First-principles data

We ran MS2 on CrBO3 (R-3c) (spins ferromagnetic) and found that its total magnetic moment per atom is 0.6 Bohr magnetons per atom. We ran DFT (PBEsol) on cubic perovskite NiNdO₃ (remark: not the ground state) and found that its total magnetic moment per atom is 0.0 Bohr magnetons per atom. We ran DFT (PBE) on Li3Ti2SbO6 (C2/m) and found that its total magnetic moment per atom is 0.2 Bohr magnetons per atom. Experimentally, HfMnP (orthorhombic TiNiSi-type, Pnma) has a saturation moment per atom of 0.6667 μB (2 K, magnetometry). When HfMnP (P4/nmm) is calculated with DFT (PBE), the total magnetic moment per atom is 0.6 Bohr magnetons per atom.